BaTaPO2 [P4/mmm] was studied in DFT-PBEsol (remark: without LO-TO splitting), where its maximum zone-center phonon frequency (no LO-TO splitting) equals 424 cm-1.

Within PBE+D3(BJ), SiS2-type BeBr2 (-2.4% uniaxial strain along [001]) (remark: without LO-TO splitting) is found to have a maximum zone-center phonon frequency (no LO-TO splitting) of 600 cm-1. In experiments on unstrained BeBr2 (Ibam), the highest zone-centre phonon is 585 cm⁻¹ (powder, Raman spectroscopy).

Within DFT-PBEsol, Pb2SSe [P4/mmm] (remark: without LO-TO splitting) is found to have a maximum zone-center phonon frequency (no LO-TO splitting) of 102 cm-1.

InGa2As2Sb [Imm2] (+1% biaxial strain in the (001) plane) was studied in PET-OMat-S (machine-learned potential) (remark: without LO-TO splitting), where its maximum zone-center phonon frequency (no LO-TO splitting) equals 236 cm-1.

Within CHGNet 0.3.0 (machine-learned potential), LaFe2BiO6 [R32] (remark: without LO-TO splitting) is found to have a maximum zone-center phonon frequency (no LO-TO splitting) of 558 cm-1.

Within MACE-MPA-0 (machine-learned potential), Pb2TiHfO6 [P4/mmm] (remark: without LO-TO splitting) is found to have a maximum zone-center phonon frequency (no LO-TO splitting) of 718 cm-1.

LaBiAl2O6 [R32] was studied in SevenNet-l3i5 (machine-learned potential) (remark: without LO-TO splitting), where its maximum zone-center phonon frequency (no LO-TO splitting) equals 713 cm-1.

Within DFT-PBEsol, Ga2AlAs2Sb [P3m1] (remark: without LO-TO splitting) is found to have a maximum zone-center phonon frequency (no LO-TO splitting) of 352 cm-1.

Within PET-OMAD-S+D3(BJ) (machine-learned potential), CuPt-ordered In2PAs [R3m] (remark: without LO-TO splitting) is found to have a maximum zone-center phonon frequency (no LO-TO splitting) of 317 cm-1.

Pt2Ni2GeSi3 [Pm] was studied in PET-OMat-S (machine-learned potential) (remark: without LO-TO splitting), where its maximum zone-center phonon frequency (no LO-TO splitting) equals 387 cm-1.

Within DFT-PBEsol, a two-dimensional crystal of ZrTe2 (remark: without LO-TO splitting) is found to have a maximum zone-center phonon frequency (no LO-TO splitting) of 215 cm-1.

Within EAM (force field), PdFe2 [C2/c] (remark: without LO-TO splitting) is found to have a maximum zone-center phonon frequency (no LO-TO splitting) of 243 cm-1.

KNaWCl6 [F-43m] was studied in SevenNet-0 (machine-learned potential) (remark: without LO-TO splitting), where its maximum zone-center phonon frequency (no LO-TO splitting) equals 324 cm-1.

wurtzite InAs (-3% biaxial strain in the (0001) plane, other dimensions held) was studied in GFN1-xTB (tight binding) (remark: without LO-TO splitting), where its maximum zone-center phonon frequency (no LO-TO splitting) equals 260 cm-1. When InAs (P63mc) is measured, the highest zone-centre phonon is 217.2 cm⁻¹ (nanostructure, 78 K, Raman scattering).

Within DFT-PBEsol, BeZn3Te4 [P3m1] (+3.6% shear strain between [1-100] and [0001]) (remark: without LO-TO splitting) is found to have a maximum zone-center phonon frequency (no LO-TO splitting) of 461 cm-1.

Within DFT-PBE, B1 KBr (remark: without LO-TO splitting) is found to have a maximum zone-center phonon frequency (no LO-TO splitting) of 101 cm-1. Experimentally, KBr (Fm-3m) has a highest zone-centre phonon of 115 cm⁻¹ (film, far-infrared transmission).